Within DFT (LDA), hexagonal perovskite NiBaO3 (+3% (0001) biaxial strain) (remark: doubtful) is found to have a direction-averaged optical dielectric constant of 5.979 and a long-wavelength refractive index n∞ averaged over polarisation directions of 2.445.
Within DFT (LDA), spinel Al2CdO4 in Fd-3m, cubic is found to have a direction-averaged optical dielectric constant of 3.718, a long-wavelength refractive index n∞ averaged over polarisation directions of 1.928 and a refractive index difference ne − no of 0.000.
Within DFT-r2SCAN, SrTiO3 in Imma is found to have a direction-averaged optical dielectric constant of 5.646 and a long-wavelength refractive index n∞ averaged over polarisation directions of 2.376. In the lab, SrTiO3 (Pm-3m) shows an electronic permittivity of 6.1 (from refractive index squared) and a refractive index of 2.409 (single crystal, at 589 nm).
Within DFT-r2SCAN, GaAlZn3CdAg2S8 in P1, triclinic is found to have a direction-averaged optical dielectric constant of 5.530 and a long-wavelength refractive index n∞ averaged over polarisation directions of 2.352.
Within DFT-r2SCAN, Ba2Sb2O5 in P2_1/c, monoclinic is found to have a direction-averaged optical dielectric constant of 4.571 and a long-wavelength refractive index n∞ averaged over polarisation directions of 2.138.
Within DFT (LDA), Mg2BaAs2O8 in R-3, rhombohedral is found to have a direction-averaged optical dielectric constant of 3.164, a long-wavelength refractive index n∞ averaged over polarisation directions of 1.779 and a refractive index difference ne − no of -0.017.
Within r²SCAN+D3(BJ)-ATM, Be2CdZn3Te6 in P3m1 (+4.5% shear strain between [1-100] and [11-20]) is found to have a direction-averaged optical dielectric constant of 7.495 and a long-wavelength refractive index n∞ averaged over polarisation directions of 2.738.
Cd5PbSe6 in R3, rhombohedral was studied in DFT-PBEsol (remark: doubtful), where its direction-averaged optical dielectric constant equals 7.617 and its long-wavelength refractive index n∞ averaged over polarisation directions equals 2.760.
Within DFT (LDA), VRb2KO4 in I-42m, tetragonal (at 2.5 GPa) is found to have a direction-averaged optical dielectric constant of 2.896, a long-wavelength refractive index n∞ averaged over polarisation directions of 1.702 and a refractive index difference ne − no of -0.021.
Within DFT-r2SCAN, GaInMg4Sb2N8 in Pm, monoclinic is found to have a direction-averaged optical dielectric constant of 5.318 and a long-wavelength refractive index n∞ averaged over polarisation directions of 2.306.
Within DFT-PBEsol, chalcopyrite AlAgTe2 (+1.6% (110) biaxial strain) (remark: doubtful) is found to have a direction-averaged optical dielectric constant of 9.198 and a long-wavelength refractive index n∞ averaged over polarisation directions of 3.033.
Within HLE16, MgCdO2 in R-3m is found to have a direction-averaged optical dielectric constant of 3.720, a long-wavelength refractive index n∞ averaged over polarisation directions of 1.929 and a refractive index difference ne − no of 0.036.
Within DFT-PBEsol, Sc2CuAuTe4 in I-42m, tetragonal (remark: doubtful) is found to have a direction-averaged optical dielectric constant of 11.40 and a long-wavelength refractive index n∞ averaged over polarisation directions of 3.377.
Within DFT-PBEsol, Bi2Se3 in P2_1/m, monoclinic (-4.5% (100) biaxial strain, out-of-plane dimension fixed) (remark: doubtful) is found to have a direction-averaged optical dielectric constant of 18.96 and a long-wavelength refractive index n∞ averaged over polarisation directions of 4.354. Experimentally, unstrained Bi2Se3 (R-3m) has an electronic permittivity of 25.6 (in the basal plane, infrared reflectivity).
Na2RbH3 in Immm, orthorhombic was studied in r²SCAN+D3(BJ), where its direction-averaged optical dielectric constant equals 2.781 and its long-wavelength refractive index n∞ averaged over polarisation directions equals 1.668.
sphalerite ZnTe (sheared by +1.5% between the [110] and [001] axes) was studied in DFT-PBEsol (remark: doubtful), where its direction-averaged optical dielectric constant equals 9.118 and its long-wavelength refractive index n∞ averaged over polarisation directions equals 3.020. In experiments on unstrained ZnTe (F-43m), the electronic permittivity is 7.28. In experiments on unstrained ZnTe (zincblende, F-43m), the refractive index is 3.06 (single crystal, at 589 nm, 298 K).